rhombohedral CsRbSn₂O₃ in R3̄m, No. 166, under an applied pressure of 1.5 GPa by DFT-PBEsol -> volume 23.1 Å³ per atom
orthorhombic RbAgNa₂SeS in Imm2, No. 44 by r²SCAN+SOC -> volume 26.2 Å³ per atom
rhombohedral Ba₂CuAl₂ in R3̄m, No. 166 by OFR2 -> volume 32.0 Å³ per atom
tetragonal Fe₂MnCo₅Al₄ in I4/mmm, No. 139 by DFT-PBEsol -> volume 11.4 Å³ per atom
trigonal InAl₂NAs₂ in P3m1, No. 156 by SCAN0 -> volume 19.6 Å³ per atom
rhombohedral Zr₂AlN in R3̄m, No. 166 by MS0 -> volume 16.4 Å³ per atom
monoclinic AlBiO₃ in C2/m, No. 12, -1% biaxial strain parallel to (001) by SevenNet-0 (machine-learned potential) -> volume 12.3 Å³ per atom
In2AlGaSe6 in P1 by PET-OMat-S (machine-learned potential) -> volume 28.8 Å³ per atom
wadsleyite-type zinc silicate by rigid-ion Morse (force field) -> volume 9.6 Å³ per atom [observed: volume = 9.90 Å³/atom (diffraction)]
tetragonal Ga₂AlBP₄ in I4̄2m, No. 121 by DFT (LDA) -> volume 17.3 Å³ per atom
tetragonal Co₄NiPd₃Si₄ in I4̄2m, No. 121 by DFT-PBEsol -> volume 12.6 Å³ per atom
tetragonal WCu₂In in P4/mmm, No. 123 by DFT-PBEsol -> volume 14.6 Å³ per atom